Simulation summary

[LDA] SiO2 in I-4, (110) surface, 6.2 Å film: ionization potential (IP) = 8.2 eV; vs measured: SiO2 (amorphous): ionisation energy = 9.4 eV
[LAK] ordered AlAs₀.₅P₀.₅ in P4̄m2, No. 115: highest phonon frequency at q = 0 for the cell used in the calculation = 420.8 1/cm, mixing energy relative to AlP and AlAs in the F4̄3m structure = 9.942 meV/atom
[LDA] Fe3Al in Fm-3m, (110) surface, 4.1 Å film (remark: doubtful: it includes the strain energy of another functional's geometry): surface energy γ = 2.6 J m-2
[r2SCAN] Zn3CdHg2S6 in P1: formation energy from the elements = -0.7 eV per atom
[r2SCAN] AgAlS₂ in P3m1, No. 156, (112̄0) slab, 12.2 Å thick film: calculated bandgap = 2.0 eV; vs measured: bulk AgAlS2 (I-42d): band gap = 3.13 eV (single crystal, room-temperature gap)
[PET-OMat-S (machine-learned potential)] AlIn3P4 in P-43m: mixing energy relative to AlP and InP in the F4̄3m structure = 6.904 meV/atom
[PET-OMat-S (machine-learned potential)] TaCo₂Al in P4/mmm, No. 123: second-order elastic constant C44 = 99.88 GPa, Poisson's ratio (Voigt–Reuss–Hill average) = 0.314
[RPBE] InScN2 in Pna21, (010) surface, 10.6 Å film: ionization potential (IP) = 4.1 eV